Simulation summary

cubic CoCr₁₂Ru₃ in Fm-3; SevenNet-0 (machine-learned potential); average volume per atom 12.2 Å^3/atom
CdZn3STe3 in Pmm2, Sb substituting for Te (next to 2 Cd and 2 Zn), 1 in 12; LC-ωPBE; calculated electronic gap between occupied and empty levels 4.711 eV; largest local magnetic moment (spin contribution) 0.310 μB
LaCoPO in P4/nmm, (100) surface, 3.9 Å film; vdW-DF-C09 (remark: doubtful: it includes the strain energy of another functional's geometry); γ_surf 1.44 J m⁻²
orthorhombic Si₃Zr₅ in Fmmm, tungsten-on-zirconium substitution (W_Zr) (14-fold site), 1 in 20; DFT (LDA); DOS within ~0.4 eV of E_F 0.909 states/eV per atom
monoclinic Al₂Cu₄Sr₃ in C2/m; DFT-PBEsol; average volume per atom 22.0 Å^3/atom
La2OSe2 in Cmc21, (100) surface, 4.2 Å film; DFT (LDA); VBM depth below vacuum 5.96 eV
monoclinic S₇Se₃Sn₃Zr₂ in Cm, 2D sheet, 1 layer; DFT (LDA) (remark: doubtful: it includes the strain energy of another functional's geometry); ΔE_f -0.83 eV/atom
cubic BaSi₂, nitrogen-on-silicon substitution (N_Si), 1 in 32; DFT-HSE06; substitutional energy 2.12 eV
In3GaTeSe3 in R3m; HSEsol; calculated largest energy gap near the Fermi level 0.709 eV; calculated electronic gap between occupied and empty levels 0.709 eV
rhombohedral Ag₃NO₃Se in R3c, beryllium-on-nitrogen substitution (Be_N), 1 in 4; DFT-HSE06 (remark: doubtful: it includes the strain energy of another functional's geometry); substitutional energy 0.75 eV
monoclinic GeSn(100) surface in P2₁, 12.6 Å film, hydrogen-capped; DFT-HSE06; VBM depth below vacuum 5.03 eV
GdCoPb2Si in Fmm2; DFT-PBEsol; average volume per atom 21.6 Å^3/atom
monoclinic KNaO₂Zn in C2/c; DFT-HSE06; average volume per atom 15.1 Å^3/atom; vs experimental value: KNaO2Zn (P21/c): volume 15.13 Å³/atom (diffraction)
orthorhombic CaMgS₂(001) surface in Cmcm, 13.7 Å film; rev-vdW-DF2; VBM depth below vacuum 5.38 eV
Ca6Pt5Au in Immm, neutral O interstitial, 24-atom cell, from the pure elements; DFT-PBEsol; defect formation energy -2.75 eV
monoclinic Ag₃F₇Si in Cm, antimony-on-silicon substitution (Sb_Si), 1 in 4; DFT-PBEsol (remark: doubtful); substitutional energy 5.35 eV
ScHfZr6 in Amm2; SOGGA; DOS within ~0.4 eV of E_F 1.028 states/eV per atom
rhombohedral CoIr₂Ru₂(11-20) surface in R3m, 9.3 Å film; SOGGA; DOS within ~0.2 eV of E_F 1.329 states/eV per atom; spin polarization P close to the Fermi level -6.92 %; largest local magnetic moment (spin contribution) 1.671 μB
tetragonal CuHfNi₂(100) surface in I4/mmm, 3.8 Å film; DFT-r2SCAN; average distance from each atom to its closest neighbor 2.451 angstrom; distance between the top and bottom atomic planes of the slab 2.135 angstrom; shortest interatomic contact 2.395 angstrom
trigonal C₄SiTiW₂(11-20) surface in P3m1, 8.0 Å film; DFT-HSE06; electron affinity χ 4.25 eV
tetragonal Ga₄Nb₂Ti in I4/mmm; DFT-r2SCAN; lattice parameter a 6.488 angstrom; c 5.533 angstrom
rhombohedral AsGa₃InSb₃(11-20) surface in R3m, 10.8 Å film; DFT (LDA); electron affinity χ 4.23 eV
Ti2ZnSn in I4/mmm, (100) surface, 8.0 Å film; MACE-MPA-0 (machine-learned potential); γ_surf 1.37 J m⁻²
monoclinic Hf₃Mo₄TiV₆ in Cm; DFT-PBEsol; DOS within ~0.4 eV of E_F 1.325 states/eV per atom; ΔE_mix vs. R-3m Ti₂V₃Mo₂ and R-3m Hf₂V₃Mo₂ 1.293 meV/atom